C6H8FeN8O2S2 (C2/c): theory against experiment

Volume: measured: 11.49 Å³/atom (120 K, diffraction) | calculated: r2SCAN+rVV10 11.12 Å³/atom